First-principles data

At the DFT-PBEsol level, AuSb3O6 [P2/m, no. 10] (at the lattice parameters of AuBi3O6) shows a compression modulus of 69 GPa. Experiment gives LiAlSe2 (Pna21) a band gap of 3.6 eV (powder, optical band gap). At the DFT-r2SCAN level, LiAlSe2 [I-42d] shows a calculated direct band gap of 3.482 eV. At the MACE-MPA-0 (machine-learned potential) level, Ta3Co4Ge2Si2 [Immm, no. 71] shows a formation enthalpy of -0.46 eV/atom. According to DFT-PBEsol, B4P3As [R3m, no. 160] has a second-order elastic constant C13 of 43.56 GPa, a second-order elastic constant C33 of 398.7 GPa, a second-order elastic constant C44 of 140.8 GPa, a Poisson's ratio νH in the Hill approximation of 0.140, an empirically estimated Vickers hardness of 23.13 GPa and a longitudinal acoustic velocity (polycrystalline average) of 10.03 km s⁻¹. At the optB86b-vdW level, C8H12S4 [P-1, no. 2] shows a calculated E_gap of 1.55 eV. At the PET-MAD-S 1.6 (machine-learned potential) level, ordered ZnS0.25Se0.5Te0.25 [Pmm2, no. 25] (at p = 1 GPa) shows a V/N of 22.9 A^3/atom. According to DFT-HSE06, AlBi2Se4 [R-3m, no. 166] (at the lattice parameters of InBi2Se4) has a density of states N(E) averaged over approximately EF ± 0.2 eV of 0.444 states/eV per atom. At the LAK level, ordered AgAlSTe0.5Se0.5 [P1, no. 1] (P1 ordered phase, 67% dissimilar pairs) shows a calculated E_gap of 2.31 eV. According to PBEsol+SOC, NpNi2Sn2 [I4/mmm, no. 139] has a magnetic moment of 0.00 μB/atom. According to DFT-PBEsol, VAl4 [I4/m, no. 87] has a mass per unit volume of 3.538 g/cc, a mean distance to the closest neighbouring atom of 2.652 Å, an a-axis length of 6.372 Å, a unit-cell parameter c of 3.672 Å and a mean V-site bond distance (CN = 12) of 2.745 Å. According to r2SCAN+rVV10, VSn2S5Se [P3m1, no. 156] has a formation enthalpy of -0.67 eV/atom. According to DFT-HSE06, CoPdNi4 [C2/m, no. 12] (uniaxial strain ∥ [100]: +3%, transverse dimensions constant) has a calculated E_gap of 0.00 eV. At the DFT (LDA) level, VNiGe [P-6m2] (+3% shear strain between [0001] and [1-100]) shows a density of states N(E) averaged over approximately EF ± 0.2 eV of 1.051 states/eV per atom and a Fermi-surface average of vF of 1.838 10⁵ m/s. According to optB86b-vdW, Ni3PtAg5 [Imm2, no. 44] (nonmagnetic calculation) has a density of states N(E) averaged over approximately EF ± 0.4 eV of 1.121 states/eV per atom. According to MACE-MPA-0 (machine-learned potential), ordered Cd0.6Hg0.4Se0.4Te0.6 [Cm, no. 8] (-0.8% isotropic strain within the (001) plane) has a total energy per atom referenced to zero strain of 0.967 meV atom⁻¹ and an average in-plane normal stress (+ tensile, − compressive) of -0.566 GPa. At the DFT-r2SCAN level, Cd3SbBr3 [Pm-3m, no. 221] ((111) biaxial strain, ε∥ = -3.6%, ε⊥ = 0) shows a reflectance at 589 nm of 25.55 %, an index of refraction at 589 nm of 2.833, a k at 589 nm of 0.727, an index of refraction at 193 nm of 1.521 and a k at 193 nm of 1.340. At the DFT-PBEsol level, Ta6Pd7 [R-3m] (on the lattice of Ta6Ni7) shows a compression modulus of 481 GPa. According to DFT (LDA), KNbS3 [Pm-3m, no. 221] has a density of states N(E) averaged over approximately EF ± 0.2 eV of 0.411 states/eV per atom. According to DFT (LDA), In3BN2P2 [P3m1, no. 156] (at p = 6 GPa) has a density of states N(E) averaged over approximately EF ± 0.2 eV of 0.102 states/eV per atom. At the DFT-r2SCAN level, HfFe2O [Cmmm, no. 65] (spin-parallel state) shows a maximum local spin moment of 2.955 Bohr magnetons. According to SevenNet-0 (machine-learned potential), CrIrCoSn [F-43m, no. 216] (remark: without LO-TO splitting) has a highest optical phonon frequency at Γ of 165 cm⁻¹. According to DFT-HSE06, Na2Ba2UO2S4 [P-1, no. 2] (uniaxial strain ∥ [001]: +3.6%, transverse dimensions constant) (remark: doubtful) has an electron effective mass of 3.81 mₑ. At the r2SCAN+D4 level, P4S9 (tetraphosphorus nonasulfide) [P2_1/c, no. 14] (-1% strain applied along the [100] axis) (remark: doubtful) shows a directionally averaged hole effective mass (harmonic mean) of 3.075 mₑ. According to DFT-r2SCAN, a 2D form of ordered W0.5Mo0.5Te2 has a work function Φ of 4.68 eV.